{"compound": "tetragonal ordered Hf₀.₅Zr₁.₅Hg", "space_group": "P4mm", "system": "with the lattice vectors of HfZr₃Pt₂", "method": "r²SCAN", "density of states within about 0.2 eV of the Fermi level [states/eV per atom]": 0.835}
{"compound": "trigonal Hf2 S2 Se4 Sn1", "space_group": "P3m1", "system": "biaxially strained by -3% in the (0001) plane", "method": "PET-OMAD-S+D3(BJ) (machine-learned potential)", "lowest optical phonon at the zone centre (negative if imaginary) [cm⁻¹]": 26.04}
{"compound": "rhombohedral LaAlO3", "space_group": "R-3c", "measured": "electronic permittivity = 4.51 (perovskite, single crystal, FTIR reflectivity with factorized TO-LO fit), refractive index = 2 (single crystal, at 611 nm)", "method": "r²SCAN", "lowest optical phonon at the zone centre (negative if imaginary) [cm⁻¹]": 33.63, "mean electronic relative permittivity": 4.398, "long-wavelength refractive index (mean over directions)": 2.097, "birefringence (extraordinary less ordinary index)": -0.012}
{"compound": "orthorhombic Au-Cu compound Au₂Cu", "space_group": "Immm", "system": "with the lattice vectors of Au₂Ag", "method": "PBEsol", "density of states within about 0.2 eV of the Fermi level [states/eV per atom]": 0.304, "mean Fermi velocity [10⁵ m/s]": 10.40}